At the HSE03 level, the (100) surface of CoCuAl in P21/m (11.5 Å film) shows a theoretical band gap Eg of 0.00 eV.

At the HSE06 level, a (110)-cut slab of intermetallic TaNbWMo (thickness t ≈ 9 Å) shows a theoretical band gap Eg of 0.00 eV.

According to r2SCAN, rhombohedral intermetallic CaPdCuZn in R3m has a theoretical band gap Eg of 0.00 eV.

At the r2SCAN level, tetragonal intermetallic Cu10Zn8InSn in I4/mmm shows a theoretical band gap Eg of 0.00 eV.

According to HSE06, VSi2O6 in C2/c has a theoretical band gap Eg of 2.63 eV.

At the r2SCAN level, a monoclinic intermetallic Pt8PdAl2(001) slab in C2/m (5.9 Å thick film) shows a theoretical band gap Eg of 0.00 eV.

According to HSE06+D3(BJ), monoclinic Al5 In1 Se3 Te3 in Cm has a theoretical band gap Eg of 2.29 eV.

According to r2SCAN, orthorhombic Al1 In2 N2 P1 in Imm2 has a theoretical band gap Eg of 0.31 eV.

At the r2SCAN level, a (010)-cut slab of manganese palladium telluride MnPdTe4 (approximately 8 Å in thickness, {11-20}-oriented in the parent hexagonal frame, cadmium in place of the outermost manganese) shows a theoretical band gap Eg of 0.00 eV.

At the HSE06 level, monoclinic As1 In4 N2 P1 in Cm shows a theoretical band gap Eg of 0.00 eV.

According to HSE06@PBE, the (110) surface of cubic BAs in F-43m (11.8 Å film) has a theoretical band gap Eg of 0.94 eV. In the lab, BAs (cubic, F-43m) shows a band gap of 2.1 eV (single crystal, (110) face, approximate, interior of cleaved surface, p-type, possible tip-induced band bending, scanning tunnelling spectroscopy).

At the HSE06 level, orthorhombic hafnium gallium oxide Hf3GaO in Cmcm shows a theoretical band gap Eg of 0.00 eV.

According to PBEsol+DMFT, monoclinic Cu4 Mn1 Se2 Te2 in C2 has a theoretical band gap Eg of 0.00 eV.

According to PBEsol, triclinic intermetallic CsHg in P-1 has a theoretical band gap Eg of 0.00 eV.

According to r2SCAN+D3(BJ)-ATM+SOC, rhombohedral Lu1 Po2 Rb1 in R-3m has a theoretical band gap Eg of 0.67 eV.

According to HSE06, Y2NiF8 in C2/m has a theoretical band gap Eg of 6.25 eV.

At the HISS level, a tetragonal lanthanum copper oxide La4Cu2O(100) slab in I4/mmm (12.3 Å thick film) shows a theoretical band gap Eg of 0.00 eV.

According to HSE06, NbO-type WN has a theoretical band gap Eg of 0.00 eV.

According to HSE06, orthorhombic intermetallic Au3Ag3In2 in Pmmm has a theoretical band gap Eg of 0.00 eV.

According to rev-vdW-DF2, a sheet of TaMoS2Se2 in P2/m (1 layer) has a theoretical band gap Eg of 0.00 eV.

At the HSE06 level, the (010) surface of AcCN2F in P21/m (8.2 Å film) shows a theoretical band gap Eg of 4.43 eV.

According to HSE06, a tetragonal indium gallium arsenide In4GaAs5(100) slab in I-4 (4.7 Å thick film) has a theoretical band gap Eg of 0.00 eV. Experiment gives In0.8Ga0.2As (alloy, zinc blende, F-43m) a band gap of 0.55 eV (film, 77 K, photoluminescence).

At the HSE06 level, the (110) surface of PaCl4 in I41/amd (11.7 Å film) shows a theoretical band gap Eg of 1.66 eV.

At the r2SCAN level, trigonal barium strontium vanadium oxide Ba2SrV3O9 in P-3m1 shows a theoretical band gap Eg of 0.00 eV.

At the HSE12 level, a tetragonal intermetallic Fe4GaAl5(110) slab in P4/mmm (6.2 Å thick film) shows a theoretical band gap Eg of 0.00 eV.

At the HSE06 level, HfSc3Zn2Al6 in R3m shows a theoretical band gap Eg of 0.00 eV.

At the HSE06 level, a monoclinic lanthanum scandium nickel sulfide LaScNiS3(010) slab in P21/m (5.6 Å thick film) shows a theoretical band gap Eg of 0.36 eV.

According to LDA, a rhombohedral intermetallic BaPb3(0001) slab in R-3m (22.6 Å thick film) has a theoretical band gap Eg of 0.00 eV. In the lab, bulk BaPb3 (R-3m) shows a band gap of 0 eV (a metal, no gap).

At the HSE06 level, a rhombohedral calcium gold germanide Ca4Au2Ge(10-11) slab in R-3m (4.3 Å thick film) shows a theoretical band gap Eg of 0.00 eV.

At the HSE06 level, orthorhombic intermetallic Y3Sn7 in Cmmm shows a theoretical band gap Eg of 0.00 eV.

According to HSE06, the (110) surface of AgCu9 in P4/mmm (7.3 Å film) has a theoretical band gap Eg of 0.00 eV.

At the HSE06 level, an orthorhombic intermetallic TaW3(010) slab in Immm (4.5 Å thick film) shows a theoretical band gap Eg of 0.00 eV.